Measurements on CsCl (Fm-3m) find a volume of 43.24 Å³/atom (diffraction). r2SCAN predicts that rock-salt CsCl (Fm-3m) has an average volume per atom of 42.9 A^3/atom.